formula  symmetry  case  experimental value  method  remark  result
C<sub>3</sub>H<sub>5</sub>NSe<sub>2</sub>  P-1  -  -  DFT (LDA)  -  volume 12 Å³/atom
FeS<sub>6</sub>F<sub>2</sub>  P-1  spins alternating (001) planes  -  rev-vdW-DF2  -  largest spin moment on one atom 3.501 μB; energy relative to the ferromagnetic start -1.35 meV per Fe atom
Mg<sub>3</sub>GaSn<sub>4</sub> intermetallic  Pmmm  -  -  DFT (LDA)  doubtful: it includes the strain energy of another functional's geometry  formation energy -0.1 eV/atom
Co<sub>3</sub>PdMn<sub>2</sub> intermetallic  Amm2  -  -  PET-OMat-S (machine-learned potential)  -  shear modulus (Hill average) 96.20 GPa; Young's modulus (Hill average) 248.9 GPa; Poisson's ratio (Hill average) 0.293; longitudinal speed of sound in a polycrystal 5.915 km/s; transverse speed of sound in a polycrystal 3.198 km/s; elastic Debye temperature 469.9 K
MgHg4STe4  I-4m2  -  -  SevenNet-l3i5 (machine-learned potential)  -  volume 34 Å³/atom
Zr<sub>2</sub>SiC  P6<sub>3</sub>/mmc  -  -  DFT (r2SCAN)  -  density of states within about 0.2 eV of the Fermi level 0.360 states/eV per atom
Hg<sub>7</sub>O<sub>3</sub>Cl<sub>2</sub>  Pbcm  -2% biaxial strain in the (001) plane  Hg7O3Cl2 (Pbcm): a = 6.471, b = 11.796, c = 13.89 Å (diffraction, on the paper's own axes)  hybrid DFT (HSE06)  -  lattice constant a 6.427 Å; lattice constant b 11.55 Å; lattice constant c 15.24 Å; density 8.945 g/cm³; mean distance to the nearest neighbour 2.222 Å; shortest distance from O to its first shell of neighbours 2.021 Å
CuIrNi<sub>2</sub>Al<sub>4</sub> intermetallic  Pmm2  -  -  MACE-MPA-0 (machine-learned potential)  -  lowest optical phonon at the zone centre (negative if imaginary) 55.34 cm⁻¹
Ni<sub>2</sub>AgCu<sub>5</sub> intermetallic  Pmm2  -1% uniaxial strain along [100]  -  DFT (r2SCAN)  -  density of states within about 0.2 eV of the Fermi level 0.480 states/eV per atom; energy relative to the unstrained cell 0.563 meV/atom; uniaxial stress, positive in tension -1.493 GPa
Nb<sub>4</sub>WSe<sub>10</sub> (niobium tungsten selenide)  R3m  -  -  DFT (r2SCAN)  doubtful: it includes the strain energy of another functional's geometry  formation energy -0.9 eV/atom
UO<sub>2</sub>H<sub>2</sub>  R-3m  -  -  rVV10  -  mean electron effective mass 3.29 m_e
Nb<sub>2</sub>Sn<sub>3</sub>S<sub>10</sub> (niobium tin sulfide)  C2/m  -  -  PBE0  -  calculated smallest direct gap 1.206 eV
FeNi<sub>2</sub>B (iron nickel boride)  Pnma  +1% biaxial strain in the (001) plane  -  DFT-PBEsol  -  net magnetic moment 0.7 μB/atom
NpPd<sub>2</sub>Si<sub>2</sub> (neptunium palladium silicide)  I4/mmm  +2.4% biaxial strain in the (110) plane  -  hybrid DFT (HSE06)  not the ground state  calculated band gap 0.0 eV
Al<sub>5</sub>Ga<sub>3</sub>P<sub>4</sub>As<sub>4</sub>  P1  -4.5% uniaxial strain along [100], other dimensions held  -  DFT-PBEsol  -  mean distance to the nearest neighbour 2.470 Å; shortest distance from As to its first shell of neighbours 2.517 Å; longest distance from As to its first shell of neighbours 2.683 Å
HfZrGe<sub>2</sub>O<sub>8</sub>  C2/m  -  -  HSEsol  -  calculated smallest direct gap 3.107 eV
HfPdNi2Si4  Pm  -  -  MN15-L  -  density of states within about 0.2 eV of the Fermi level 0.417 states/eV per atom
NaLuSe2  R-3m  -  -  HSEsol  -  volume 24 Å³/atom
Ge<sub>2</sub>Te<sub>5</sub>  C2/m  -  -  DFT (r2SCAN)  -  calculated smallest direct gap 0.150 eV
CsCdIrCl6  P312  on the lattice of CsMgIrCl6  -  HLE17  doubtful  mean electron effective mass 4.91 m_e
PtAlIn  P4/nmm  -  -  rev-vdW-DF2  -  volume 20 Å³/atom
PtC<sub>2</sub>O<sub>4</sub>  P2<sub>1</sub>/c  -  -  r²SCAN+rVV10  -  formation energy -0.9 eV/atom
delafossite LaCuO<sub>2</sub>  -  +0.8% biaxial strain in the (10-10) plane  -  DFT-PBEsol  -  mean electron effective mass 0.76 m_e
LiNbIrTl  F-43m  -  -  DFT (r2SCAN)  -  mean electron effective mass 0.38 m_e
ScAg<sub>2</sub>AsS<sub>4</sub>  P2/m  -  -  PBE0  -  onset of strong absorption (10 per μm) 2.732 eV; reflectance at 589 nm 34.21 %; refractive index at 589 nm 3.818; extinction coefficient at 589 nm 0.002; refractive index at 193 nm 1.746; extinction coefficient at 193 nm 2.486
Zr<sub>5</sub>GaGe<sub>2</sub> (zirconium gallium germanide)  I4/mcm  -  -  PET-OMat-S (machine-learned potential)  -  lowest optical phonon at the zone centre (negative if imaginary) 70.99 cm⁻¹
Ag<sub>5</sub>Al<sub>4</sub> intermetallic  Immm  -  -  WC  -  density of states within about 0.2 eV of the Fermi level 0.366 states/eV per atom
Mg<sub>4</sub>Zn<sub>4</sub>S<sub>7</sub>Se  P3m1  +3% biaxial strain in the (10-10) plane  -  AM05  -  calculated band gap 1.7 eV
HfTaO4  P4/nmm  -  -  LAK  doubtful: it includes the strain energy of another functional's geometry  formation energy -3.2 eV/atom
LaTa<sub>3</sub>O<sub>9</sub> (lanthanum tantalum oxide)  Pnma  -  volume = 12.11 Å³/atom (diffraction)  DFT (r2SCAN)  -  volume 12 Å³/atom
Cs<sub>4</sub>SnO<sub>4</sub> (cesium tin oxide)  C2/m  -  -  DFT (r2SCAN)  -  mean electron effective mass 0.44 m_e
Cs2MoF5  P4/mmm  -  -  evGW0@r²SCAN  -  calculated band gap 5.3 eV